Q: What does LDA give for Ge1 Sb2 Se4 [I-4m2] (at a pressure of 2 GPa)?
A: The volume is 24.1 Å³/atom.

Task: estimate the PBEsol result for the Ag-Cu-Sn compound Ag5CuSn2 [P21/m] ([001] axis strained uniaxially by +1.2%).
Answer: density of states within about 0.4 eV of the Fermi energy 0.255 states/eV per atom, strain energy per atom 0.541 meV/atom and σ (uniaxial, tension positive) 0.863 GPa

In experiments on AlN (Fm-3m), the bulk modulus is 221 GPa (rock-salt, high-pressure phase, zero-pressure value, energy-dispersive XRD).
Q: What does MACE-MPA-0 (machine-learned potential) give for AlN [Fm-3m]?
A: The bulk modulus is 249 GPa.

Q: What does HSE06@PBE give for Al2 As1 P1 [R3m] ([0001] axis strained uniaxially by -0.5%)?
A: The computed smallest direct gap is 2.997 eV.

Q: What does RPBE give for CsCl-type ScRu?
A: The single-crystal elastic constant C44 is 41.37 GPa, the ν_VRH is 0.328, the polycrystalline longitudinal sound velocity is 5.295 km/s, the transverse elastic wave velocity in the polycrystal is 2.677 km/s and the Debye temperature derived from elastic moduli is 347.8 K.

Task: estimate the HSE06 result for a free-standing 2D crystal of S1 Se1 Sn2.
Answer: E_vac − E_CBM 3.06 eV

Q: What does LAK give for Ta3VC4 [P21/m]?
A: The density of states within about 0.4 eV of the Fermi energy is 0.353 states/eV per atom.

Task: estimate the PBE result for the tin zinc oxide Sn4ZnO5 [R-3m].
Answer: computed band gap 0.00 eV

Q: What does r²SCAN give for BaTaO3 [Pm-3m]?
A: The ν_VRH is 0.287, the polycrystalline longitudinal sound velocity is 6.064 km/s, the transverse elastic wave velocity in the polycrystal is 3.312 km/s and the Debye temperature derived from elastic moduli is 459.1 K.

Experimentally, unstrained CsBr (Pm-3m) has a band gap of 7.3 eV.
Q: What does GW (G0W0@LDA) give for rock-salt cesium bromide ((001)-plane biaxial strain: -3%)?
A: The computed smallest direct gap is 6.612 eV.

Experimentally, TiO2 (Pbcn) has a band gap of 3.18 eV (powder, nanostructure, valence-loss EELS and UV-VIS diffuse reflectance).
Q: What does HSE06 give for TiO2-II [Pbcn]?
A: The computed band gap is 4.18 eV.

Q: What does PBE give for CaAgGe [P-62m] (+1% biaxial strain in the (0001) plane)?
A: The volume is 22.2 Å³/atom.